formula  symmetry  system  measured  functional  volume [A^3/atom]
monoclinic Cr1 Cs1 P2 Se7  C2  [100] axis strained uniaxially by -0.5%  -  MACE-MPA-0 (machine-learned potential)  31.3
cubic In1 Li2 Pb1  Fm-3m  -  -  GGA-PBEsol  20.3
cubic Hf1 K1 La1 O6 Ti1  F-43m  at 6 GPa  -  GGA-PBEsol  12.3
orthorhombic Ge1 Si1 Sn1  Pmm2  [001] axis strained uniaxially by -1.5%  -  SCAN  25.3
MnPb  P213  -  -  PET-OMat-S (machine-learned potential)  21.4
orthorhombic In1 Nb1 V2  Ama2  -  -  GGA-PBE  16.7
rhombohedral Na2 Nb1 O6 Sb1  R-3  100% unlike-species pairs, R-3 ordering  -  MACE-MPA-0 (machine-learned potential)  13.6
tetragonal As1 Ga1 In1 P1  P-4m2  (001)-plane biaxial strain: +0.75%  -  GFN1-xTB (tight binding)  24.7
inverse perovskite Ba3PbO  Pm-3m  -  volume 32.54 Å³/atom (diffraction)  GGA-PBEsol  32.0
trigonal Cd2 S1 Se1  P3m1  [0001] axis strained uniaxially by +1.5%  -  LDA  25.8
tetragonal Te  P4/mmm  -  Te (P3121): volume 33.94 Å³/atom (diffraction)  PET-MAD-S 1.6 (machine-learned potential)  32.4
orthorhombic Ge1 Si3 W2  Aem2  -  -  GGA-PBE  14.2